Simulation summary

| Crystal | Symmetry | Case | Theory | Remark | Result | experiment |
|---|---|---|---|---|---|---|
| Zn$_3$CdS$_4$ | P3m1 | - | PBE0@PBE | - | calculated maximum gap around the Fermi energy 3.279 eV; calculated E$_{LUMO}$ − E$_{HOMO}$ 3.279 eV | Cd0.25Zn0.75S (alloy, P63mc): band gap 3.2 eV (film, optical absorption) |
| Hf$_3$S$_4$Se$_2$ | - | P$_{\mathrm{S}}$ (site 1 of 2) in a sheet, sublattice concentration 1/12 | GGA-PBE | - | calculated maximum gap around the Fermi energy 0.765 eV; calculated E$_{LUMO}$ − E$_{HOMO}$ 0.000 eV | - |
| GaIn$_3$SbP$_3$ | R3m | Sn$_{\mathrm{Ga}}$, sublattice concentration 1/4 | r²SCAN | - | calculated maximum gap around the Fermi energy 0.237 eV; calculated E$_{LUMO}$ − E$_{HOMO}$ 0.000 eV | - |
| PbBaS$_2$O$_8$ | Pmc2$_1$ | neutral V$_{\mathrm{S}}$ (site 2 of 2), periodic cell with 24 atoms | GGA-PBE | - | calculated maximum gap around the Fermi energy 1.894 eV; calculated E$_{LUMO}$ − E$_{HOMO}$ 0.385 eV | - |
| cubic perovskite NiKF$_3$ | - | - | LDA+U | - | calculated maximum gap around the Fermi energy 4.566 eV; calculated E$_{LUMO}$ − E$_{HOMO}$ 4.566 eV | band gap 6.2 eV (cubic perovskite, approximate value) |
| Hf$_2$YLaO$_7$ | Imma | neutral V$_{\mathrm{O}}$ (site 3 of 4), periodic cell with 44 atoms | GGA-PBEsol | - | calculated maximum gap around the Fermi energy 2.305 eV; calculated E$_{LUMO}$ − E$_{HOMO}$ 1.335 eV | - |
| AlGa$_3$P$_2$As$_2$ | P1 | - | r²SCAN | - | calculated maximum gap around the Fermi energy 1.670 eV; calculated E$_{LUMO}$ − E$_{HOMO}$ 1.670 eV | - |
| chalcopyrite LiInTe2 | I-42d | neutral Te vacancy, 32-atom cell | PBE0@PBE | - | calculated maximum gap around the Fermi energy 2.444 eV; calculated E$_{LUMO}$ − E$_{HOMO}$ 2.444 eV | undoped LiInTe2 (chalcopyrite, I-42d): band gap 1.46 eV |
| HfZrS4 | P-3m1 | under +1.5% of biaxial strain in the (0001) plane | DFT-LDA | - | calculated maximum gap around the Fermi energy 0.660 eV; calculated E$_{LUMO}$ − E$_{HOMO}$ 0.660 eV | - |
| GaInN$_2$ | Cm | Si$_{\mathrm{Ga}}$ (site 2 of 3), sublattice concentration 1/9 | PBEsol+D3(BJ) | - | calculated maximum gap around the Fermi energy 0.477 eV; calculated E$_{LUMO}$ − E$_{HOMO}$ 0.000 eV | In0.5Ga0.5N (alloy, wurtzite, P63mc): band gap 1.75 eV (film, 295 K, optical absorption) |
| AlScN$_2$ | C2/m | - | HSEsol | - | calculated maximum gap around the Fermi energy 1.816 eV; calculated E$_{LUMO}$ − E$_{HOMO}$ 1.816 eV | - |
| AlGa$_2$In$_3$P$_6$ | P3m1 | - | r2SCAN+D3(BJ) | - | calculated maximum gap around the Fermi energy 1.180 eV; calculated E$_{LUMO}$ − E$_{HOMO}$ 1.180 eV | - |
| AlScO$_3$ perovskite | Pnma | As$_{\mathrm{O}}$ (site 1 of 2), 8.33% As-doped | GGA-PBE | - | calculated maximum gap around the Fermi energy 1.047 eV; calculated E$_{LUMO}$ − E$_{HOMO}$ 0.000 eV | - |
| PbI$_2$ | - | Bi$_{\mathrm{Pb}}$ in a sheet, sublattice concentration 1/12 | HSE | - | calculated maximum gap around the Fermi energy 2.582 eV; net spin magnetization integrated over the cell 1 μB; largest local magnetic moment (spin contribution) 0.345 μB | - |
| Sb$_2$S$_3$ | - | Cd$_{\mathrm{Sb}}$ (5-fold site) in a sheet, 12.5% Cd-doped | GGA-PBE | - | calculated maximum gap around the Fermi energy 1.081 eV; calculated E$_{LUMO}$ − E$_{HOMO}$ 0.000 eV | - |
| Zn$_6$S$_5$Se | P3m1 | P$_{\mathrm{S}}$ (site 5 of 5), sublattice concentration 1/20 | HSEsol | doubtful: a missing or small moment may come from starting with too little spin, or none | calculated maximum gap around the Fermi energy 2.627 eV; net spin magnetization integrated over the cell 0.000 μB; largest local magnetic moment (spin contribution) 0.000 μB | - |
| BaLaGaO4 | P212121 | Al substituting for Ga, 1 in 4 | GGA-PBE | - | calculated maximum gap around the Fermi energy 4.019 eV; calculated E$_{LUMO}$ − E$_{HOMO}$ 4.019 eV | - |
| 2H-CoAgO$_2$ | - | - | HSE | - | calculated maximum gap around the Fermi energy 2.724 eV; calculated E$_{LUMO}$ − E$_{HOMO}$ 2.724 eV | - |
| ZnSiN$_2$ | R3m | - | HSE | - | calculated maximum gap around the Fermi energy 1.957 eV; calculated E$_{LUMO}$ − E$_{HOMO}$ 1.957 eV | - |
| Ge$_2$SSe | - | neutral V$_{\mathrm{Ge}}$ (5-fold site) in a sheet, periodic cell with 36 atoms | GGA-PBEsol | - | calculated maximum gap around the Fermi energy 0.979 eV; calculated E$_{LUMO}$ − E$_{HOMO}$ 0.000 eV | - |
| Sb4SSe5 | - | neutral S-on-Se antisite (site 1 of 3) in a sheet, 20-atom cell | HSE | - | calculated maximum gap around the Fermi energy 0.913 eV; calculated E$_{LUMO}$ − E$_{HOMO}$ 0.913 eV | - |
| CsI | Fm$\bar{3}$m | neutral Cs$_{\mathrm{I}}$, periodic cell with 32 atoms | HSE06@PBE | - | calculated maximum gap around the Fermi energy 3.990 eV; calculated E$_{LUMO}$ − E$_{HOMO}$ 0.618 eV | undoped CsI (phase not stated): band gap 6.2 eV (Tl-activated, approximate) |
| LiC | Immm | Ca$_{\mathrm{Li}}$, doped at 1 in 32, biaxially strained by -1% in the (001) plane | GGA-PBE | - | calculated maximum gap around the Fermi energy 3.015 eV; calculated E$_{LUMO}$ − E$_{HOMO}$ 0.000 eV | - |
| GeSi$_2$O$_6$ | C2 | - | DFT-LDA | - | calculated maximum gap around the Fermi energy 4.765 eV; calculated E$_{LUMO}$ − E$_{HOMO}$ 4.765 eV | - |